HSE06@PBE predicts that Na3Cl2Br (I4/mmm, tetragonal) (+3% biaxial strain in (110), no Poisson relaxation) has a computed minimum direct band gap of 5.660 eV.

PBEsol predicts that Fe9NiPtPd (Pm, monoclinic) has an average Ni-site bond length (8 nearest neighbors) of 2.458 Å.

PBE predicts that CuNiMn4O8 (F-43m) has an electronic density of states near the Fermi level (within about 0.4 eV) of 0.537 states/eV per atom, a degree of spin polarisation around EF of -37.35 % and a highest spin moment of any atom of 2.584 μ_B.

HSE06@PBE gives Li2NbBiO6 (R3, rhombohedral) a computed band-gap energy of 2.79 eV.

WC gives a two-dimensional structure of TiHf2S4Se2 (remark: doubtful) a conduction-band effective mass of 0.46 m0.

HSE06 predicts that ScGaO3 (Cm) has a computed band-gap energy of 4.67 eV.

PBE predicts that W6Ir5Pt (Pmm2, orthorhombic) (at p = 10 GPa) has a computed band-gap energy of 0.00 eV.

PBEsol predicts that In2AlAs3 (I-4m2, tetragonal) has a formation enthalpy of -0.26 eV atom⁻¹.

PBEsol gives C15 LuFe2 (Fd-3m, cubic) (magnetic moments reversed on every other (001) plane) an electronic density of states near the Fermi level (within about 0.2 eV) of 1.610 states/eV per atom, a highest spin moment of any atom of 1.401 μ_B and a ΔE relative to the FM-initialized calculation of 169.9 meV per Fe atom. Measurements on LuFe2 (Fd-3m) find an ordered moment of 1.67 μB (for Fe, polarized neutron scattering).

r2SCAN gives CrNbS4 (Cmmm, orthorhombic) (non-spin-polarized) a computed band-gap energy of 0.00 eV.

PBEsol predicts that TaNbC2 (R-3m, rhombohedral) has a B0 of 332 GPa.

r2SCAN gives PdAu4Cu3Sn4 (C2/m) a formation enthalpy of -0.12 eV atom⁻¹.